r²SCAN gives PrAsTe [Pnma, orthorhombic] a lattice thermal conductivity along a at 300 K by the Boltzmann equation in r2SCAN of 4.37 W/(m K), a lattice thermal conductivity along b at 300 K by the Boltzmann equation in r2SCAN of 6.35 W/(m K), a lattice thermal conductivity along c at 300 K by the Boltzmann equation in r2SCAN of 3.33 W/(m K), a free path beyond which half of the heat is carried at 300 K by the Boltzmann equation in r2SCAN of 28.7 nm, a mean lattice thermal conductivity with one isotope of each element at 300 K by the Boltzmann equation in r2SCAN of 4.76 W/(m K) and a share of the heat-carrying phonons' scattering that is by four-phonon collisions at 300 K by the Boltzmann equation in r2SCAN of 5.6 %.
r2SCAN+rVV10 gives AgMg$_{2}$GaTe$_{4}$ [I-42m, tetragonal] a lattice thermal conductivity along a at 300 K by the Boltzmann equation in r2SCAN of 2.57 W/(m K), a lattice thermal conductivity along b at 300 K by the Boltzmann equation in r2SCAN of 2.57 W/(m K), a lattice thermal conductivity along c at 300 K by the Boltzmann equation in r2SCAN of 2.47 W/(m K), a free path beyond which half of the heat is carried at 300 K by the Boltzmann equation in r2SCAN of 74.1 nm, a mean lattice thermal conductivity with one isotope of each element at 300 K by the Boltzmann equation in r2SCAN of 2.57 W/(m K) and a share of the heat-carrying phonons' scattering that is by four-phonon collisions at 300 K by the Boltzmann equation in r2SCAN of 24.4 %.
r2SCAN+rVV10 predicts that AgCd$_{2}$GaTe$_{4}$ [Cm, monoclinic] (remark: without scattering by electrons) has a lattice thermal conductivity along a at 300 K by the Boltzmann equation in r2SCAN of 1.23 W/(m K), a lattice thermal conductivity along b at 300 K by the Boltzmann equation in r2SCAN of 1.43 W/(m K), a lattice thermal conductivity along c at 300 K by the Boltzmann equation in r2SCAN of 1.17 W/(m K), a mean lattice thermal conductivity with one isotope of each element at 300 K by the Boltzmann equation in r2SCAN of 1.28 W/(m K) and a lattice thermal conductivity in its best direction at 300 K by the Boltzmann equation in r2SCAN of 1.43 W/(m K).
r2SCAN+rVV10 predicts that Ba$_{3}$TaAs$_{3}$O [Pnma, orthorhombic] has a lattice thermal conductivity along a at 300 K by the Boltzmann equation in r2SCAN of 2.63 W/(m K), a lattice thermal conductivity along b at 300 K by the Boltzmann equation in r2SCAN of 2.23 W/(m K), a lattice thermal conductivity along c at 300 K by the Boltzmann equation in r2SCAN of 1.13 W/(m K), a free path beyond which half of the heat is carried at 300 K by the Boltzmann equation in r2SCAN of 22.6 nm, a mean lattice thermal conductivity with one isotope of each element at 300 K by the Boltzmann equation in r2SCAN of 2.03 W/(m K) and a share of the heat-carrying phonons' scattering that is by four-phonon collisions at 300 K by the Boltzmann equation in r2SCAN of 5.8 %.
In the lab, GaS (P63/mmc) shows a thermal conductivity of 10 W/(m K) (single crystal, in the basal plane, 295 K, steady-state heat flow). r2SCAN+rVV10 predicts that gallium(II) sulfide [R-3m, rhombohedral] has a lattice thermal conductivity along a at 300 K by the Boltzmann equation in r2SCAN of 33.34 W/(m K), a lattice thermal conductivity along b at 300 K by the Boltzmann equation in r2SCAN of 33.34 W/(m K), a lattice thermal conductivity along c at 300 K by the Boltzmann equation in r2SCAN of 2.78 W/(m K), a free path beyond which half of the heat is carried at 300 K by the Boltzmann equation in r2SCAN of 99.9 nm, a mean lattice thermal conductivity with one isotope of each element at 300 K by the Boltzmann equation in r2SCAN of 24.34 W/(m K) and a share of the heat-carrying phonons' scattering that is by four-phonon collisions at 300 K by the Boltzmann equation in r2SCAN of 10.0 %.
r2SCAN+rVV10 predicts that Ag$_{3}$CuIn$_{4}$Te$_{8}$ [P-4, tetragonal] has a lattice thermal conductivity along a at 300 K by the Boltzmann equation in r2SCAN of 1.75 W/(m K), a lattice thermal conductivity along b at 300 K by the Boltzmann equation in r2SCAN of 1.75 W/(m K), a lattice thermal conductivity along c at 300 K by the Boltzmann equation in r2SCAN of 1.49 W/(m K), a free path beyond which half of the heat is carried at 300 K by the Boltzmann equation in r2SCAN of 86.1 nm, a mean lattice thermal conductivity with one isotope of each element at 300 K by the Boltzmann equation in r2SCAN of 1.67 W/(m K) and a share of the heat-carrying phonons' scattering that is by four-phonon collisions at 300 K by the Boltzmann equation in r2SCAN of 25.8 %.
r²SCAN gives CaBe$_{2}$As$_{2}$ [P-3m1, trigonal] a lattice thermal conductivity along a at 300 K by the Boltzmann equation in r2SCAN of 30.90 W/(m K), a lattice thermal conductivity along b at 300 K by the Boltzmann equation in r2SCAN of 30.90 W/(m K), a lattice thermal conductivity along c at 300 K by the Boltzmann equation in r2SCAN of 15.62 W/(m K), a free path beyond which half of the heat is carried at 300 K by the Boltzmann equation in r2SCAN of 51.0 nm, a mean lattice thermal conductivity with one isotope of each element at 300 K by the Boltzmann equation in r2SCAN of 26.18 W/(m K) and a share of the heat-carrying phonons' scattering that is by four-phonon collisions at 300 K by the Boltzmann equation in r2SCAN of 12.4 %.
r2SCAN+rVV10 predicts that pyrite-type magnesium ditelluride has a lattice thermal conductivity along a at 300 K by the Boltzmann equation in r2SCAN of 4.39 W/(m K), a lattice thermal conductivity along b at 300 K by the Boltzmann equation in r2SCAN of 4.39 W/(m K), a lattice thermal conductivity along c at 300 K by the Boltzmann equation in r2SCAN of 4.39 W/(m K), a free path beyond which half of the heat is carried at 300 K by the Boltzmann equation in r2SCAN of 32.3 nm, a mean lattice thermal conductivity with one isotope of each element at 300 K by the Boltzmann equation in r2SCAN of 4.89 W/(m K) and a share of the heat-carrying phonons' scattering that is by four-phonon collisions at 300 K by the Boltzmann equation in r2SCAN of 22.0 %.
r²SCAN gives Sr$_{2}$GeSe$_{2}$S$_{2}$ [Ama2, orthorhombic] a lattice thermal conductivity along a at 300 K by the Boltzmann equation in r2SCAN of 0.92 W/(m K), a lattice thermal conductivity along b at 300 K by the Boltzmann equation in r2SCAN of 0.90 W/(m K), a lattice thermal conductivity along c at 300 K by the Boltzmann equation in r2SCAN of 0.93 W/(m K), a free path beyond which half of the heat is carried at 300 K by the Boltzmann equation in r2SCAN of 18.5 nm, a mean lattice thermal conductivity with one isotope of each element at 300 K by the Boltzmann equation in r2SCAN of 0.93 W/(m K) and a share of the heat-carrying phonons' scattering that is by four-phonon collisions at 300 K by the Boltzmann equation in r2SCAN of 9.7 %.
r²SCAN predicts that Ag$_{2}$InGaSe$_{4}$ [I-4, tetragonal] has a lattice thermal conductivity along a at 300 K by the Boltzmann equation in r2SCAN of 0.70 W/(m K), a lattice thermal conductivity along b at 300 K by the Boltzmann equation in r2SCAN of 0.70 W/(m K), a lattice thermal conductivity along c at 300 K by the Boltzmann equation in r2SCAN of 0.64 W/(m K), a free path beyond which half of the heat is carried at 300 K by the Boltzmann equation in r2SCAN of 15.8 nm, a mean lattice thermal conductivity with one isotope of each element at 300 K by the Boltzmann equation in r2SCAN of 0.68 W/(m K) and a share of the heat-carrying phonons' scattering that is by four-phonon collisions at 300 K by the Boltzmann equation in r2SCAN of 35.9 %.
In experiments on LiAlO2 (P41212), the thermal conductivity is 13.5 W/(m K) (300 K, experimental value quoted from Ortiz et al.). r²SCAN predicts that alpha-LiAlO2 [R-3m] has a lattice thermal conductivity along a at 300 K by the Boltzmann equation in r2SCAN of 30.41 W/(m K), a lattice thermal conductivity along b at 300 K by the Boltzmann equation in r2SCAN of 30.41 W/(m K), a lattice thermal conductivity along c at 300 K by the Boltzmann equation in r2SCAN of 10.87 W/(m K), a free path beyond which half of the heat is carried at 300 K by the Boltzmann equation in r2SCAN of 15.5 nm, a mean lattice thermal conductivity with one isotope of each element at 300 K by the Boltzmann equation in r2SCAN of 24.86 W/(m K) and a share of the heat-carrying phonons' scattering that is by four-phonon collisions at 300 K by the Boltzmann equation in r2SCAN of 15.3 %.
r²SCAN gives Cu$_{3}$AsSe$_{2}$S$_{2}$ [C2, monoclinic] (remark: without scattering by electrons) a lattice thermal conductivity along a at 300 K by the Boltzmann equation in r2SCAN of 3.55 W/(m K), a lattice thermal conductivity along b at 300 K by the Boltzmann equation in r2SCAN of 3.59 W/(m K), a lattice thermal conductivity along c at 300 K by the Boltzmann equation in r2SCAN of 3.78 W/(m K), a mean lattice thermal conductivity with one isotope of each element at 300 K by the Boltzmann equation in r2SCAN of 3.63 W/(m K) and a lattice thermal conductivity in its best direction at 300 K by the Boltzmann equation in r2SCAN of 3.78 W/(m K).
r2SCAN+rVV10 predicts that olivine-type CaMgGeO$_{4}$ has a lattice thermal conductivity along a at 300 K by the Boltzmann equation in r2SCAN of 5.66 W/(m K), a lattice thermal conductivity along b at 300 K by the Boltzmann equation in r2SCAN of 8.09 W/(m K), a lattice thermal conductivity along c at 300 K by the Boltzmann equation in r2SCAN of 8.73 W/(m K), a free path beyond which half of the heat is carried at 300 K by the Boltzmann equation in r2SCAN of 47.8 nm, a mean lattice thermal conductivity with one isotope of each element at 300 K by the Boltzmann equation in r2SCAN of 7.63 W/(m K) and a share of the heat-carrying phonons' scattering that is by four-phonon collisions at 300 K by the Boltzmann equation in r2SCAN of 3.1 %.
r2SCAN+rVV10 gives Ga$_{4}$GeSb$_{2}$Te [I-42m, tetragonal] a lattice thermal conductivity along a at 300 K by the Boltzmann equation in r2SCAN of 14.00 W/(m K), a lattice thermal conductivity along b at 300 K by the Boltzmann equation in r2SCAN of 14.00 W/(m K), a lattice thermal conductivity along c at 300 K by the Boltzmann equation in r2SCAN of 12.29 W/(m K), a free path beyond which half of the heat is carried at 300 K by the Boltzmann equation in r2SCAN of 123.9 nm, a mean lattice thermal conductivity with one isotope of each element at 300 K by the Boltzmann equation in r2SCAN of 13.73 W/(m K) and a share of the heat-carrying phonons' scattering that is by four-phonon collisions at 300 K by the Boltzmann equation in r2SCAN of 11.5 %.
r2SCAN+rVV10 predicts that Mg$_{3}$CdSe$_{4}$ [P-43m, cubic] has a lattice thermal conductivity along a at 300 K by the Boltzmann equation in r2SCAN of 8.56 W/(m K), a lattice thermal conductivity along b at 300 K by the Boltzmann equation in r2SCAN of 8.56 W/(m K), a lattice thermal conductivity along c at 300 K by the Boltzmann equation in r2SCAN of 8.56 W/(m K), a free path beyond which half of the heat is carried at 300 K by the Boltzmann equation in r2SCAN of 93.1 nm, a mean lattice thermal conductivity with one isotope of each element at 300 K by the Boltzmann equation in r2SCAN of 8.93 W/(m K) and a share of the heat-carrying phonons' scattering that is by four-phonon collisions at 300 K by the Boltzmann equation in r2SCAN of 16.6 %.
r²SCAN gives FeSi$_{4}$P$_{4}$ [P1, triclinic] a lattice thermal conductivity along a at 300 K by the Boltzmann equation in r2SCAN of 45.38 W/(m K), a lattice thermal conductivity along b at 300 K by the Boltzmann equation in r2SCAN of 44.15 W/(m K), a lattice thermal conductivity along c at 300 K by the Boltzmann equation in r2SCAN of 45.58 W/(m K), a free path beyond which half of the heat is carried at 300 K by the Boltzmann equation in r2SCAN of 153.3 nm, a mean lattice thermal conductivity with one isotope of each element at 300 K by the Boltzmann equation in r2SCAN of 44.88 W/(m K) and a share of the heat-carrying phonons' scattering that is by four-phonon collisions at 300 K by the Boltzmann equation in r2SCAN of 2.6 %.
r²SCAN gives GaAl$_{7}$N$_{8}$ [Cm, monoclinic] a lattice thermal conductivity along a at 300 K by the Boltzmann equation in r2SCAN of 124.96 W/(m K), a lattice thermal conductivity along b at 300 K by the Boltzmann equation in r2SCAN of 147.10 W/(m K), a lattice thermal conductivity along c at 300 K by the Boltzmann equation in r2SCAN of 137.63 W/(m K), a free path beyond which half of the heat is carried at 300 K by the Boltzmann equation in r2SCAN of 654.6 nm, a mean lattice thermal conductivity with one isotope of each element at 300 K by the Boltzmann equation in r2SCAN of 142.90 W/(m K) and a share of the heat-carrying phonons' scattering that is by four-phonon collisions at 300 K by the Boltzmann equation in r2SCAN of 2.0 %.
r²SCAN predicts that AgGaSeS [Cc] has a lattice thermal conductivity along a at 300 K by the Boltzmann equation in r2SCAN of 0.77 W/(m K), a lattice thermal conductivity along b at 300 K by the Boltzmann equation in r2SCAN of 0.69 W/(m K), a lattice thermal conductivity along c at 300 K by the Boltzmann equation in r2SCAN of 0.80 W/(m K), a free path beyond which half of the heat is carried at 300 K by the Boltzmann equation in r2SCAN of 6.2 nm, a mean lattice thermal conductivity with one isotope of each element at 300 K by the Boltzmann equation in r2SCAN of 0.74 W/(m K) and a share of the heat-carrying phonons' scattering that is by four-phonon collisions at 300 K by the Boltzmann equation in r2SCAN of 27.9 %.
r²SCAN gives zinc-blende beryllium polonide a lattice thermal conductivity along a at 300 K by the Boltzmann equation in r2SCAN of 48.78 W/(m K), a lattice thermal conductivity along b at 300 K by the Boltzmann equation in r2SCAN of 48.78 W/(m K), a lattice thermal conductivity along c at 300 K by the Boltzmann equation in r2SCAN of 48.78 W/(m K), a free path beyond which half of the heat is carried at 300 K by the Boltzmann equation in r2SCAN of 151.6 nm, a mean lattice thermal conductivity with one isotope of each element at 300 K by the Boltzmann equation in r2SCAN of 48.78 W/(m K) and a share of the heat-carrying phonons' scattering that is by four-phonon collisions at 300 K by the Boltzmann equation in r2SCAN of 11.9 %.
r²SCAN gives Na3AlP2 [Ibam] a lattice thermal conductivity along a at 300 K by the Boltzmann equation in r2SCAN of 1.34 W/(m K), a lattice thermal conductivity along b at 300 K by the Boltzmann equation in r2SCAN of 1.44 W/(m K), a lattice thermal conductivity along c at 300 K by the Boltzmann equation in r2SCAN of 1.97 W/(m K), a free path beyond which half of the heat is carried at 300 K by the Boltzmann equation in r2SCAN of 4.3 nm, a mean lattice thermal conductivity with one isotope of each element at 300 K by the Boltzmann equation in r2SCAN of 1.58 W/(m K) and a share of the heat-carrying phonons' scattering that is by four-phonon collisions at 300 K by the Boltzmann equation in r2SCAN of 17.9 %.
r2SCAN+rVV10 gives CuGaSeS [I2$_{1}$2$_{1}$2$_{1}$, orthorhombic] a lattice thermal conductivity along a at 300 K by the Boltzmann equation in r2SCAN of 7.28 W/(m K), a lattice thermal conductivity along b at 300 K by the Boltzmann equation in r2SCAN of 8.03 W/(m K), a lattice thermal conductivity along c at 300 K by the Boltzmann equation in r2SCAN of 7.72 W/(m K), a free path beyond which half of the heat is carried at 300 K by the Boltzmann equation in r2SCAN of 194.2 nm, a mean lattice thermal conductivity with one isotope of each element at 300 K by the Boltzmann equation in r2SCAN of 7.75 W/(m K) and a share of the heat-carrying phonons' scattering that is by four-phonon collisions at 300 K by the Boltzmann equation in r2SCAN of 14.4 %.
r²SCAN predicts that Na$_{2}$Sb$_{4}$O$_{11}$ [R-3c, rhombohedral] has a lattice thermal conductivity along a at 300 K by the Boltzmann equation in r2SCAN of 3.39 W/(m K), a lattice thermal conductivity along b at 300 K by the Boltzmann equation in r2SCAN of 3.39 W/(m K), a lattice thermal conductivity along c at 300 K by the Boltzmann equation in r2SCAN of 5.00 W/(m K), a free path beyond which half of the heat is carried at 300 K by the Boltzmann equation in r2SCAN of 32.9 nm, a mean lattice thermal conductivity with one isotope of each element at 300 K by the Boltzmann equation in r2SCAN of 3.94 W/(m K) and a share of the heat-carrying phonons' scattering that is by four-phonon collisions at 300 K by the Boltzmann equation in r2SCAN of 11.4 %.
r2SCAN+rVV10 gives Rb$_{2}$HgSnSe$_{4}$ [I-42m, tetragonal] a lattice thermal conductivity along a at 300 K by the Boltzmann equation in r2SCAN of 0.57 W/(m K), a lattice thermal conductivity along b at 300 K by the Boltzmann equation in r2SCAN of 0.57 W/(m K), a lattice thermal conductivity along c at 300 K by the Boltzmann equation in r2SCAN of 1.13 W/(m K), a free path beyond which half of the heat is carried at 300 K by the Boltzmann equation in r2SCAN of 11.6 nm, a mean lattice thermal conductivity with one isotope of each element at 300 K by the Boltzmann equation in r2SCAN of 0.76 W/(m K) and a share of the heat-carrying phonons' scattering that is by four-phonon collisions at 300 K by the Boltzmann equation in r2SCAN of 14.4 %.
r²SCAN predicts that MgZn$_{2}$S$_{3}$ [Cmc2$_{1}$, orthorhombic] has a lattice thermal conductivity along a at 300 K by the Boltzmann equation in r2SCAN of 14.41 W/(m K), a lattice thermal conductivity along b at 300 K by the Boltzmann equation in r2SCAN of 15.50 W/(m K), a lattice thermal conductivity along c at 300 K by the Boltzmann equation in r2SCAN of 16.84 W/(m K), a free path beyond which half of the heat is carried at 300 K by the Boltzmann equation in r2SCAN of 281.2 nm, a mean lattice thermal conductivity with one isotope of each element at 300 K by the Boltzmann equation in r2SCAN of 16.05 W/(m K) and a share of the heat-carrying phonons' scattering that is by four-phonon collisions at 300 K by the Boltzmann equation in r2SCAN of 10.0 %.